Calculated properties

- cubic Ti3Rh (Fm-3m): HSEsol (remark: not the ground state) bulk modulus K 165 GPa
- Zn4BiTeSBr (I-4m2): HSE06 computed bandgap energy 0.00 eV
- trigonal ordered Cs0.5Rb0.5CdP (P-3m1): GGA-PBEsol C13 10.16 GPa, C33 40.05 GPa, C44 13.82 GPa, Hill-averaged Poisson ratio 0.239, longitudinal wave velocity of the polycrystalline aggregate 3.602 km s⁻¹, speed of sound (shear waves, polycrystal) 2.110 km s⁻¹
- CsRb2ReO4 (I-4), +1.6% biaxial strain in the (001) plane: r²SCAN minimum optical phonon frequency ω_min at the Γ point (imaginary modes negative) 57.36 cm-1, relative permittivity εr (electronic contribution, averaged over directions) 3.041, static refractive index n(0) averaged over directions 1.744, extraordinary minus ordinary refractive index -0.054
- tetragonal BaCu2S2 (I4_1/amd), (001) plane strained biaxially by -1%: r²SCAN strain energy Es 1.084 meV atom⁻¹, average of the two in-plane principal stresses (tension taken as positive) -0.707 GPa
- monoclinic Ba2Cu2HfSe3S2 (C2/m): MACE-MPA-0 (machine-learned potential) formation energy -1.34 eV atom⁻¹
- cubic barium disilicide (BaSi2) (P4_332), +0.5% [001] uniaxial strain: HSE06 (remark: without LO-TO splitting) highest phonon wavenumber at q = 0 (without LO–TO splitting) 366 cm-1 [experiment: BaSi2 (orthorhombic, Pnma): highest zone-centre phonon = 486 cm⁻¹ (film, Raman microscopy)]
- Y2Sc2AlN5 (R3m), -2% uniaxial strain along [1-100]: HSE06 volume 11.8 Å³/atom